Computed values

HSE06 hybrid DFT gives TiBiTe2 (P-6m2) a volume per atom of 29 Å3/atom. When unstrained Au3In (Pmmn) is measured, the volume is 17.98 Å³/atom (diffraction). HSE06 hybrid DFT gives Au3In (Pmmn) ((001) plane strained biaxially by +0.75%) a volume per atom of 19 Å3/atom. BLYP gives MgCdS2 (P-4m2) ((001) plane strained biaxially by -3.6%) a volume per atom of 25 Å3/atom. MACE-MPA-0 (machine-learned potential) gives Ti2Ni3 (C2/m) a volume per atom of 13 Å3/atom. DFT-LDA predicts that Bi2ScAlO6 (R3) has a volume per atom of 12 Å3/atom. GGA-PBEsol predicts that HfTaCSb (P63mc) has a volume per atom of 16 Å3/atom. r2SCAN meta-GGA predicts that K2ThCu2S4 (C2/m) (under an applied pressure of 3 GPa) has a volume per atom of 22 Å3/atom. AM05 predicts that LaZnPO (P4/nmm) has a volume per atom of 18 Å3/atom. Measurements on unstrained MoP (P-6m2) find a volume of 14.35 Å³/atom (diffraction). HSE06 hybrid DFT predicts that WC-type MoP ((0001) plane strained biaxially by +0.5%) has a volume per atom of 14 Å3/atom. GGA-PBEsol predicts that Ni2CuIn3 (Cmmm) has a volume per atom of 17 Å3/atom. r2SCAN meta-GGA gives LiHfRhSn (F-43m) a volume per atom of 16 Å3/atom. GGA-PBEsol predicts that TiZn2Si (P4/mmm) ((001) plane strained biaxially by +2%) has a volume per atom of 14 Å3/atom.